Calculated properties

Task: estimate the DFT-PBEsol result for metacinnabar (HgS) (+1.2% axial strain in the [110] direction).
Answer: calculated bandgap energy 0.00 eV
In the lab, HgS (F-43m) shows an optical gap of 0.54 eV (film, absorption edge from transmission and reflection).